crystal, symmetry, system, expt., method, remark, result
MnP-type NiSi(001) slab, -, thickness t = 11.2 Å, NiSi (Pnma): work function = 4.84 eV, r²SCAN, -, E_vac − E_F 4.50 eV
MoW2O9, "P-3m1, trigonal", -, -, GGA-PBE, -, atomic volume 14.1 Å^3/atom
rutile VO2(100) slab, "P42/mnm, tetragonal", thickness t = 6.9 Å, -, GGA-PBE, -, surface energy σ 0.54 J/m^2
Ni3S4, I41/amd, "neutral Ni vacancy (4-fold site), 28-atom cell", -, r²SCAN, -, "near-Fermi-level density of states (DOS, window half-width ≈ 0.4 eV) 0.505 states/eV per atom"
Ti6SeS5, "P-6m2, hexagonal", -, -, GGA-PBEsol, -, "near-Fermi-level density of states (DOS, window half-width ≈ 0.4 eV) 0.568 states/eV per atom"
TaNb2C3, "P-3m1, trigonal", "neutral Ta on the Nb site (TaNb), cell size N_atoms = 24", -, GGA-PBE, -, average outward displacement of the defect's nearest neighbors -0.010 Å; maximum atomic displacement in the host lattice 0.011 Å
YInSc5N7, "Cm, monoclinic", -, -, GGA-PBEsol, -, atomic volume 11.8 Å^3/atom
ordered SnS0.5Te0.5(010) slab, "Cm, monoclinic", thickness t = 6.4 Å, -, GGA-PBEsol, -, CBM depth below vacuum 4.17 eV
skippenite (Bi2Se2Te), "R-3m, rhombohedral", "two-dimensional (2D) nanosheet, 2-layer slab", "bulk Bi2Se2Te (alloy, R-3m): band gap = 0.25 eV (ARPES at 10-80 K)", PBE0@PBE, -, calculated band gap 1.70 eV
GaP(110) slab, -, thickness t = 15.6 Å, "surface energy = 1.9 J/m² (zinc-blende, (110) face)", GGA-PBE, -, surface energy σ 0.75 J/m^2
NbMoS2Se2, "P3m1, trigonal", "substitutional As impurity at the S site (AsS) (next to 3 Mo), -0.8% biaxial strain in the (0001) plane, 1/8 doping", -, PBE+D3(BJ), doubtful, "near-Fermi-level density of states (DOS, window half-width ≈ 0.4 eV) 0.511 states/eV per atom"
WMoSTe3, "P3m1, trigonal", "substitutional Ta impurity at the Mo site (TaMo), 1 out of 4", -, r²SCAN, "doubtful: the moment doesn't fit the electron count, so bands are partly filled on this k-mesh", calculated HOMO-LUMO energy gap ΔE_HL 0.000 eV
Sn2S3Te, P3m1, -, -, PBE+D3(BJ), -, cell parameter a 3.744 Å; cell parameter along the c axis 12.12 Å
3C-SiC, -, "substitutional B impurity at the C site (BC), 1 out of 16", -, PET-OMat-S (machine-learned potential), -, substitution energy E_sub 2.06 eV
CsCl, "Pm-3m, cubic", -, volume = 35.04 Å³/atom (diffraction), GGA-PBE, -, atomic volume 37.2 Å^3/atom
ordered SnSe1.25S0.75, "Cm, monoclinic", -, -, PBE+D3(BJ), -, electron effective mass m* 0.40 mₑ